First-principles data

At the DFT (r2SCAN) level, the neutral Al vacancy (V_Al) (site 2 of 3) in Al4Pt3IrY2 (No. 115) (40-atom host supercell) shows an electronic density of states near the Fermi level (within about 0.4 eV) of 0.501 states/eV per atom.
At the DFT (PBEsol) level, Mg substituting for Ca (next to 8 Au, 4 Bi and 2 Ca) in Ca2Au3Bi (P6/mmm) (12.5% Mg) (remark: doubtful) shows an electronic density of states near the Fermi level (within about 0.4 eV) of 0.376 states/eV per atom.
At the r2SCAN+D3(BJ)-ATM level, V3TiC2Ge2 (No. 156) shows an electronic density of states near the Fermi level (within about 0.4 eV) of 0.562 states/eV per atom.
At the r2SCAN+SOC level, the neutral Mg vacancy (V_Mg) in RuSc2MgC (No. 123) (30-atom host supercell) shows an electronic density of states near the Fermi level (within about 0.4 eV) of 0.390 states/eV per atom.
At the DFT (LDA) level, Cl replacing O (Cl_O) (site 2 of 4) in Bi3IrO7 (No. 63) (1 out of 28) shows an electronic density of states near the Fermi level (within about 0.4 eV) of 0.346 states/eV per atom.
According to DFT (LDA), Zr replacing Nb (Zr_Nb) (site 2 of 2) in Al2Nb2Ti3C3 (No. 160) (x_Zr = 25%) has an electronic density of states near the Fermi level (within about 0.4 eV) of 0.373 states/eV per atom.
At the DFT (LDA) level, V2Ti3CN4 (No. 107) shows an electronic density of states near the Fermi level (within about 0.4 eV) of 0.507 states/eV per atom.
According to DFT (PBEsol), a neutral Ag vacancy (site 5 of 5) in Ag12Zn3Ga (P4/mmm) (32-atom cell) has an electronic density of states near the Fermi level (within about 0.4 eV) of 0.278 states/eV per atom.
At the TM level, Ca8As5P (No. 82) shows an electronic density of states near the Fermi level (within about 0.4 eV) of 0.673 states/eV per atom.
According to hybrid DFT (HSE06), La replacing Sr (La_Sr) (4-fold site) in Sr5Ge3 (No. 140) (x_La = 5%) (remark: doubtful: the average over energy may be far from the value at the Fermi level itself, and can even change the other way) has an electronic density of states near the Fermi level (within about 0.4 eV) of 0.221 states/eV per atom.
At the hybrid DFT (HSE06) level, Ag replacing Pd (Ag_Pd) in Al5PdY (No. 123) (1 out of 4) shows an electronic density of states near the Fermi level (within about 0.4 eV) of 0.270 states/eV per atom.
According to hybrid DFT (HSE06), a neutral Sn vacancy (next to 3 Ge and 1 Sn) in Sn2GeSi (Cm) (24-atom cell) has an electronic density of states near the Fermi level (within about 0.4 eV) of 0.141 states/eV per atom.
According to MS1, La2FePdO6 (R-3) (remark: not the ground state) has an electronic density of states near the Fermi level (within about 0.4 eV) of 0.274 states/eV per atom, a spin polarization ratio near the Fermi energy of -26.90 % and a max. atomic spin moment ms of 2.834 Bohr magnetons.
At the DFT (r2SCAN) level, As replacing Si (As_Si) in Ti2WC2Si (No. 194) (1 out of 8) shows an electronic density of states near the Fermi level (within about 0.4 eV) of 0.436 states/eV per atom.
According to HSE06+D3(BJ), Pt4S4Se3Te (No. 6) (remark: doubtful: it relaxed to a cell whose proportions differ from the given one's by over 8%) has an electronic density of states near the Fermi level (within about 0.4 eV) of 0.148 states/eV per atom.
At the DFT (r2SCAN) level, A15 AuTi3 shows an electronic density of states near the Fermi level (within about 0.4 eV) of 1.000 states/eV per atom.
At the HISS level, Hf4GeC2Bi (P-6m2) shows an electronic density of states near the Fermi level (within about 0.4 eV) of 0.332 states/eV per atom.
At the DFT (PBEsol) level, Zn replacing Au (Zn_Au) in AuCaBa2 (No. 123) (1 out of 8) shows an electronic density of states near the Fermi level (within about 0.4 eV) of 1.024 states/eV per atom.
According to hybrid DFT (HSE06), Si replacing Ge (Si_Ge) (next to 3 Pd) in CuPdLa2Ge2 (No. 187) (x_Si = 25%) has an electronic density of states near the Fermi level (within about 0.4 eV) of 0.410 states/eV per atom.
At the SCAN level, AlV2TaNb2 (No. 12) shows an electronic density of states near the Fermi level (within about 0.4 eV) of 0.976 states/eV per atom.
At the N12 level, Pb replacing Ga (Pb_Ga) in Ga2Fe4Mn2C (No. 123) (x_Pb = 12.5%) shows an electronic density of states near the Fermi level (within about 0.4 eV) of 0.844 states/eV per atom, a spin polarization ratio near the Fermi energy of -41.05 %, a total spin moment ms of the cell of 48.71 Bohr magnetons and a max. atomic spin moment ms of 2.204 Bohr magnetons.
At the hybrid DFT (HSE06) level, a neutral Ba vacancy (site 1 of 2) in Ba6IrPtAu2 (R3) (30-atom cell) shows an electronic density of states near the Fermi level (within about 0.4 eV) of 0.549 states/eV per atom.
According to hybrid DFT (HSE06), In replacing Si (In_Si) (site 3 of 3) in Nb5Si3 (pentaniobium trisilicide) (No. 69) (1 out of 12) has an electronic density of states near the Fermi level (within about 0.4 eV) of 0.296 states/eV per atom.
According to DFT (r2SCAN), a neutral Bi-on-Ag antisite in SrAg2BiF8 (P-1) (36-atom cell) has an electronic density of states near the Fermi level (within about 0.4 eV) of 0.481 states/eV per atom.
According to hybrid DFT (HSE06), Co2FeSi (Fm-3m) has an electronic density of states near the Fermi level (within about 0.4 eV) of 0.111 states/eV per atom, a spin polarization ratio near the Fermi energy of 99.94 % and a max. atomic spin moment ms of 3.217 Bohr magnetons. Experimentally, Co2FeSi (Fm-3m) has an ordered moment of 2.6 μB (L2_1 full Heusler, for Fe, 300 K, XMCD at L2).
According to SG4, the neutral Si vacancy (V_Si) (next to 1 Mo, 1 Nb, 5 Si and 3 W) in MoWNb2Si8 (No. 35) (36-atom host supercell) has an electronic density of states near the Fermi level (within about 0.4 eV) of 0.338 states/eV per atom.
According to LAK, Be replacing Si (Be_Si) (next to 4 Hf and 4 Si) in HfSi2 (hafnium disilicide) (No. 15) (1 out of 20) has an electronic density of states near the Fermi level (within about 0.4 eV) of 0.183 states/eV per atom.
At the optB88-vdW level, Sb substituting for Sn (next to 6 S) in NbSnS3Se (P3m1) (1 in 6) shows an electronic density of states near the Fermi level (within about 0.4 eV) of 0.415 states/eV per atom.
At the DFT (PBEsol) level, Ir substituting for Ru in RuO2 (Pa-3) (1 in 8) shows an electronic density of states near the Fermi level (within about 0.4 eV) of 0.479 states/eV per atom.
According to DFT (PBEsol), Rh replacing Pt (Rh_Pt) in Pt2Si3 (No. 194) (x_Rh = 25%) has an electronic density of states near the Fermi level (within about 0.4 eV) of 0.279 states/eV per atom.
According to EV93, the neutral Ni vacancy (V_Ni) in NiHf2Si2 (No. 12) (30-atom host supercell) (remark: doubtful: the average over energy may be far from the value at the Fermi level itself, and can even change the other way) has an electronic density of states near the Fermi level (within about 0.4 eV) of 0.478 states/eV per atom.
According to DFT (PBEsol), Ta4PdIr11 (Amm2) (close pair) has an electronic density of states near the Fermi level (within about 0.4 eV) of 0.403 states/eV per atom.